Simulation summary

Within PBEsol, FeAsTe (P21/c) (-3% uniaxial strain along [010]) is found to have an average volume per atom of 17.0 Å³ per atom. CdGeO5Si (C2/c) was studied in PBEsol, where its average volume per atom equals 10.6 Å³ per atom. alpha-germanium nitride was studied in r2SCAN, where its average volume per atom equals 12.4 Å³ per atom. AsGa4N3 (P3m1) (-3% uniaxial strain along [1-100]) was studied in r2SCAN, where its average volume per atom equals 13.6 Å³ per atom. Within optB86b-vdW, BiGe2SbSe5 (R3m) is found to have an average volume per atom of 26.2 Å³ per atom. Within HSE06+D3(BJ), GeS6Se2Si3 (P1) is found to have an average volume per atom of 24.5 Å³ per atom. Within r2SCAN, B4Co5NiSc2 (Cmmm) is found to have an average volume per atom of 10.1 Å³ per atom. Within PET-OMAD-S (machine-learned potential), AlSiY (P-62m) is found to have an average volume per atom of 19.0 Å³ per atom. When AlSiY (Cmcm) is measured, the volume is 19.57 Å³/atom (diffraction). Within r2SCAN, Cl2Cs2F4Ti (C2/m) (at 3 GPa) is found to have an average volume per atom of 20.5 Å³ per atom. HfSnS2Se2 (C2/m) was studied in r²SCAN+rVV10, where its average volume per atom equals 24.7 Å³ per atom. TiMo2Si2C5 (R3m) was studied in LDA, where its average volume per atom equals 11.6 Å³ per atom. Within PBEsol, HgSTeZn (I2_12_12_1) (+1.5% uniaxial strain along [001]) is found to have an average volume per atom of 26.3 Å³ per atom. CSi3 (Pmn2_1) (-1.5% biaxial strain in the (100) plane) was studied in PBEsol, where its average volume per atom equals 14.3 Å³ per atom. TaNbP2O10 (Amm2) was studied in PBEsol, where its average volume per atom equals 13.5 Å³ per atom. Within r²SCAN+rVV10, Zn2HfTiO6 (R3) is found to have an average volume per atom of 10.8 Å³ per atom. Within r2SCAN, Ga5As3Se3 (Pmm2) is found to have an average volume per atom of 24.0 Å³ per atom. Within SOGGA, AgCuTi4Zr6 (I4/mmm) is found to have an average volume per atom of 18.9 Å³ per atom. Within PBEsol, BaBr6Cs2Mn (P-3m1) is found to have an average volume per atom of 39.6 Å³ per atom. Cu2GeSeTe2 (Cmc2_1) was studied in PET-OMat-S (machine-learned potential), where its average volume per atom equals 25.8 Å³ per atom. Ru2Ga3 (I4/mmm) was studied in r2SCAN, where its average volume per atom equals 13.8 Å³ per atom. Within rev-vdW-DF2, Bi2Se3 (P-3m1) is found to have an average volume per atom of 30.6 Å³ per atom. As measured, Bi2Se3 (R-3m) has a volume of 28.38 Å³/atom (diffraction). Within r2SCAN, CdPb6STe6 (R3m) (+0.75% biaxial strain in the (0001) plane) is found to have an average volume per atom of 32.8 Å³ per atom. InTa3 (P4/mmm) (-1.2% biaxial strain in the (100) plane) was studied in PBEsol, where its average volume per atom equals 18.2 Å³ per atom. MgScSn2 (P4/mmm) was studied in LDA, where its average volume per atom equals 21.4 Å³ per atom.